## ScGa3O6 [R3, #146], fixed Ga3AlO6 cell
GGA-PBE results
C13: 182.3 GPa
C33: 351.7 GPa
C44: 92.92 GPa
Poisson's ratio (Voigt–Reuss–Hill average): 0.340
polycrystalline P-wave velocity: 8.059 km/s
S-wave velocity of the polycrystalline material: 3.971 km/s

## GeSiSb2 [R3m]
LDA results
V/N: 31 A^3/atom

## Co7Fe [Cmm2, #35], uniaxial [010] strain of +2%
GGA-PBE results
V/N: 11 A^3/atom

## Cu2GaBTe4 [I-4]
PET-OMAD-S (machine-learned potential) results
shear modulus (VRH average): 29.75 GPa
polycrystalline Young's modulus (Hill): 77.21 GPa
C11: 91.18 GPa
C12: 50.17 GPa
C13: 50.68 GPa
C33: 87.69 GPa

## NbTaCs2O6 [P4/mmm, #123]
r²SCAN results
remark: without LO-TO splitting
highest phonon wavenumber at q = 0 (without LO–TO splitting): 660 cm-1

## GeBiSbTe4, two-dimensional structure, +4% in-plane uniaxial strain perpendicular to the shortest lattice vector
HSE06@PBE results
ionization energy: 5.2 eV

## NbRuO4 [Cmmm, #65], shear strain of +0.75% between the [100] and [010] directions
GGA-PBE results
computed VBM–CBM gap: 0.0 eV

## Fe5Mn3 [Cmm2, #35], shear strain of +4.5% between the [100] and [001] directions
GGA-PBEsol results
electronic DOS in a window of about ±0.2 eV centered on the Fermi energy: 1.204 states/eV per atom
spin polarization ratio near the Fermi energy: 45.02 %
maximum local spin moment: 2.291 μ_B
E_strained − E_unstrained: 10.11 meV/atom
shearing stress: 6.696 GPa

## MgLi [P4/mmm, #123], fixed LiBi cell
vdW-DF results
C44: 17.70 GPa

## Sr3NbRu2O9 [Cmmm]
GGA-PBE results
ΔEf: -2.2 eV atom⁻¹

## Al2GaAs3 [Imm2, #44], uniaxial [100] strain of -3.6%
GFN1-xTB (tight binding) results
E_strained − E_unstrained: 7.894 meV/atom
uniaxial stress (tension positive): -3.246 GPa

## Cu4FeCrGe2 [R-3m, #166]
PET-OMat-S (machine-learned potential) results
C11: 165.5 GPa
C12: 105.8 GPa
C13: 77.33 GPa
C33: 186.2 GPa
C44: 6.83 GPa

## SnSi6C7 [R3m, #160], (11-20)-plane biaxial strain: -1%
GGA-PBE results
hole effective mass mh* harmonically averaged over directions: 0.621 m_0
E_strained − E_unstrained: 3.515 meV/atom
average in-plane stress (tensile positive): -4.968 GPa

## TiZrTe4 [P2/m], at 4 GPa
PBE+D3(BJ) results
electronic DOS in a window of about ±0.2 eV centered on the Fermi energy: 0.396 states/eV per atom

## LiCs2AsBr6 [P4/mmm, #123]
r²SCAN results
electronic DOS in a window of about ±0.2 eV centered on the Fermi energy: 0.183 states/eV per atom

## MnCoGa2 [I4/mmm], -2.25% uniaxial strain along [001], other dimensions held
GGA-PBE results
electronic DOS in a window of about ±0.4 eV centered on the Fermi energy: 0.679 states/eV per atom
maximum local spin moment: 2.544 μ_B

## GaMnPt2 [Fm-3m, #225]
GGA-PBEsol results
V/N: 15 A^3/atom

## PdLi [P-6m2, #187]
GGA-PBE results
V/N: 14 A^3/atom
lab value: volume = 13.76 Å³/atom (diffraction)

## Ba2Mn2Sb3Bi [Immm]
GGA-PBE results
maximum local spin moment: 3.792 μ_B

## A15 V3Si [Pm-3n, #223], (111)-plane biaxial strain: +1%
LDA results
V/N: 12 A^3/atom
lab value: unstrained V3Si (Pm-3n): volume = 13.30 Å³/atom (diffraction)

## GeBi2Sb2I2 [R-3m, #166]
rev-vdW-DF2 results
me*: 0.09 m_0

## TiOS [P-4m2, #115]
PBE+D3(BJ) results
computed minimum vertical band gap: 0.948 eV

## CoAl [R-3m], +0.5% biaxial strain in the (0001) plane
GGA-PBE results
unit cell dimension a: 2.723 Å
lattice parameter c: 24.44 Å
mass density: 5.453 g/cm³
mean nearest-neighbour (NN) spacing: 2.471 Å
shortest Al nearest-neighbour distance: 2.503 Å
longest Al–neighbour distance in the first coordination sphere: 2.857 Å
lab value: unstrained CoAl (B2, Pm-3m): density = 6.14 g/cm³ (from lattice parameters)

## Rb2Cs3Br2I3 [I4/mmm, #139]
GGA-PBE results
hole effective mass mh* harmonically averaged over directions: 1.152 m_0
shear modulus (VRH average): 6.74 GPa
polycrystalline Young's modulus (Hill): 17.50 GPa
C11: 23.69 GPa
C12: 15.09 GPa